First-principles data

tantalum dioxide fluoride (space group #123), +0.75% uniaxial strain along [110] / GW (G0W0@PBE) / calculated smallest direct gap: 3.893 eV [experimental value: unstrained TaO2F (perovskite-type with empty A site, Pm-3m): band gap 4.1 eV (powder, diffuse reflectance)]
fcc metallic silver, +3.6% uniaxial strain along [110] / SCC-DFTB (tight binding) / energy relative to the unstrained cell: 3.367 meV/atom / uniaxial stress, positive in tension: 1.552 GPa
MnNiAgAl (space group P4mm) / LAK / net moment: 0.86 μB per atom
CdHgZn2S4 (space group #8), at 3 GPa / GGA-PBE / volume: 22.2 Å³ per atom